Computed values

According to LDA, CoPt3 (space group Cmmm) has a magnetic moment of 0.68 μB per atom. In the lab, Co0.25Pt0.75 (Pm-3m) shows a saturation moment per atom of 0.61 μB. At the PBEsol level, aluminium(II) oxide (space group #44) (-1% biaxial strain in the (010) plane) (remark: doubtful) shows an electron effective mass of 0.55 electron masses.